DFT results

Cd2Be3S5 [I-4m2]; HSE12s; calculated smallest direct gap 3.568 eV
MoO₃-II, -0.5% (001) biaxial strain; DFT-HSE06; calculated smallest direct gap 4.073 eV; median energy of the optical transitions 7.125 eV; vs expt.: MoO3 (orthorhombic alpha-MoO3, Pnma): smallest direct gap 3.2 eV (nanostructure, diffuse reflectance spectroscopy)
Bi₁₂HfO₂₀ [I23]; DFT-HSE06; calculated smallest direct gap 3.993 eV
BaAl₂O₄ [P6₃22], -2.4% (0001) biaxial strain; PBE0; calculated smallest direct gap 6.683 eV; vs expt.: unstrained BaAl2O4 (P63): band gap 5.8 eV (approximate)
BaBe₂CdB₂O₆F₂ [P3̄]; DFT-r2SCAN; calculated smallest direct gap 5.461 eV
AgBiTe2 [I-42d]; N12-SX; calculated smallest direct gap 1.337 eV; hole mass (harmonic mean over directions) 0.831 m_e; vs expt.: AgBiTe2 (rocksalt (B1), Fm-3m): band gap 0.3 eV
COS [R3m], +2% (101̄0) biaxial strain; DD-r2SCANH; calculated smallest direct gap 8.928 eV
TlGaF₆ [R3̄], -1.5% (0001) biaxial strain; DFT-PBEsol; calculated smallest direct gap 2.942 eV